chalcopyrite CuInS2 (I-42d) by PET-MAD-S 1.6 (machine-learned potential) → mean lattice thermal conductivity at 300 K 6.682 W/(m K), lattice thermal conductivity across the c axis at 300 K 6.488 W/(m K), lattice thermal conductivity along the c axis at 300 K 7.069 W/(m K), mean lattice thermal conductivity at 300 K with a single isotope of each element 6.700 W/(m K) [expt.: thermal conductivity 0.037 W/(cm K), or 3.7 W/(m K) (chalcopyrite)]
Sc4InN5 (Immm, orthorhombic) by PET-OMAD-S (machine-learned potential) (remark: doubtful) → mean lattice thermal conductivity at 300 K 13.04 W/(m K), mean lattice thermal conductivity at 300 K with a single isotope of each element 13.05 W/(m K)
BeZnSe2 (P-4m2, tetragonal) by PBEsol → mean lattice thermal conductivity at 300 K 23.49 W/(m K), lattice thermal conductivity across the c axis at 300 K 25.74 W/(m K), lattice thermal conductivity along the c axis at 300 K 18.99 W/(m K), mean lattice thermal conductivity at 300 K with a single isotope of each element 26.25 W/(m K)
Mg2ZnC3N6 (C2/m, monoclinic) by PET-OMat-S (machine-learned potential) → mean lattice thermal conductivity at 300 K 4.379 W/(m K), mean lattice thermal conductivity at 300 K with a single isotope of each element 4.401 W/(m K)
Sc2Ti2O7 (C2/m, monoclinic) by PET-MAD-S 1.6 (machine-learned potential) → mean lattice thermal conductivity at 300 K 6.320 W/(m K), mean lattice thermal conductivity at 300 K with a single isotope of each element 6.329 W/(m K)
InAl2N3 (P-3m1), +3% uniaxial strain along [1-100] by PET-OMat-S (machine-learned potential) → mean lattice thermal conductivity at 300 K 6.188 W/(m K), lattice thermal conductivity across the c axis at 300 K 6.418 W/(m K), lattice thermal conductivity along the c axis at 300 K 5.726 W/(m K), mean lattice thermal conductivity at 300 K with a single isotope of each element 6.190 W/(m K)
gallium antimonide-I, strained +2.4% in shear between [001] and [110] by PET-OMAD-S (machine-learned potential) → mean lattice thermal conductivity at 300 K 26.82 W/(m K), mean lattice thermal conductivity at 300 K with a single isotope of each element 27.43 W/(m K) [expt.: unstrained GaSb (cubic, F-43m): thermal conductivity 0.35 W/(cm K) (298 K)]
lithium aluminum oxide (LiAlO2) (P3m1, trigonal) by PET-OMAD-S (machine-learned potential) → mean lattice thermal conductivity at 300 K 26.28 W/(m K), lattice thermal conductivity across the c axis at 300 K 31.34 W/(m K), lattice thermal conductivity along the c axis at 300 K 16.16 W/(m K), mean lattice thermal conductivity at 300 K with a single isotope of each element 27.05 W/(m K) [expt.: LiAlO2 (P41212): thermal conductivity 13.5 W/(m K) (300 K, experimental value quoted from Ortiz et al.)]
α-gallium(III) oxide (R-3c, rhombohedral), +3% (10-10) biaxial strain by PET-OMAD-S (machine-learned potential) → mean lattice thermal conductivity at 300 K 8.108 W/(m K), lattice thermal conductivity across the c axis at 300 K 7.381 W/(m K), lattice thermal conductivity along the c axis at 300 K 9.562 W/(m K), mean lattice thermal conductivity at 300 K with a single isotope of each element 8.146 W/(m K) [expt.: unstrained Ga2O3 (β, C2/m): thermal conductivity 21 W/(m K)]
zinc-blende MgSe (F-43m) by PET-OMAD-S (machine-learned potential) → mean lattice thermal conductivity at 300 K 11.63 W/(m K), mean lattice thermal conductivity at 300 K with a single isotope of each element 12.18 W/(m K)
α-GeTe (R3m) by r2SCAN (remark: doubtful: two programs disagree under PBEsol) → mean lattice thermal conductivity at 300 K 3.406 W/(m K), lattice thermal conductivity across the c axis at 300 K 4.181 W/(m K), mean lattice thermal conductivity at 300 K with a single isotope of each element 3.509 W/(m K) [expt.: thermal conductivity 1.75 W/(m K) (polycrystal, 295 K, less the electrons' part, laser flash), thermal conductivity 2.04 W/(m K) (lattice part)]
Na4SeS (P4/mmm, tetragonal) by PBEsol → mean lattice thermal conductivity at 300 K 3.555 W/(m K), lattice thermal conductivity across the c axis at 300 K 3.639 W/(m K), lattice thermal conductivity along the c axis at 300 K 3.389 W/(m K), mean lattice thermal conductivity at 300 K with a single isotope of each element 3.582 W/(m K)